Task: estimate the DFT (r2SCAN) result for La<sub>2</sub>Hg<sub>5</sub>Sn<sub>3</sub> [Cmmm, no. 65].
Answer: shear modulus 16 GPa and Young's modulus 44 GPa

Q: What does r2SCAN+rVV10 give for GaAl4N5 [P63mc]?
A: The bulk modulus is 210 GPa.

Q: What does DFT (r2SCAN) give for MnNi2Pt3 [P-3m1]?
A: The volume is 13.8 Å³ per atom.

Experimentally, LiNO3 (R-3c) has a formation enthalpy of -482.9 kJ/mol (298.15 K, National Bureau of Standards evaluation of thermochemical measurements).
Q: What does r2SCAN+rVV10 give for LiNO3 [P4332]?
A: The formation energy is -1.01 eV per atom.

Task: estimate the r2SCAN+U+rVV10 result for Na<sub>4</sub>Fe<sub>3</sub>Ge<sub>3</sub>O<sub>12</sub>Cl [P-43n, no. 218].
Answer: volume 16.8 Å³ per atom

Task: estimate the DFT (r2SCAN) result for the (20-1) face of CaSc<sub>7</sub>V<sub>7</sub>O<sub>28</sub>(SO<sub>4</sub>) [Cm, no. 8].
Answer: surface energy 0.64 J/m²

Task: estimate the DFT (r2SCAN) result for the (103) surface of Sc4SeS4 [P-1].
Answer: adsorption energy of whole H2 in r2SCAN -0.18 eV

Q: What does DFT (r2SCAN) give for IrPd<sub>2</sub>Sb<sub>3</sub> (001) [Pnma, no. 62]?
A: The surface energy is 0.80 J/m².

Task: estimate the r2SCAN+rVV10 result for H<sub>2</sub>SiCO [I4/m, no. 87] (no spin).
Answer: calculated band gap 4.90 eV

Q: What does r2SCAN+U give for FeTi5Sn2O16 [Pmmm]?
A: The bulk modulus is 213 GPa.

Q: What does DFT (r2SCAN) give for PdCu47Ge6 [P-6]?
A: The magnetic moment is 0.00 μB per atom.

Task: estimate the DFT (r2SCAN) result for LaNiPb<sub>3</sub> [Cmmm, no. 65].
Answer: density 10.11 g/cm³, energy above competing phases 98 meV/atom, cohesive energy 3.75 eV/atom and states at Fermi level 0.38 per eV per atom

Q: What does DFT (r2SCAN) give for Nb2CrBC2 [Cmcm]?
A: The density is 7.27 g/cm³, the energy above competing phases is -5 meV/atom, the cohesive energy is 6.87 eV/atom and the states at Fermi level is 0.33 per eV per atom.

Q: What does r2SCAN+rVV10 give for the (100) surface of In3Al7Sb10 [Cm]?
A: The surface energy is 0.61 J/m².

Task: estimate the DD-r2SCANH with spin-orbit coupling result for GeSi2O6 [C2/c].
Answer: calculated band gap 9.30 eV

Task: estimate the band alignment in G0W0 (on r2SCAN's bands) result for the (010) surface of LaAcN2 [Pna21] (atoms: as cut).
Answer: ionisation energy by G0W0 3.46 eV and electron affinity by G0W0 1.88 eV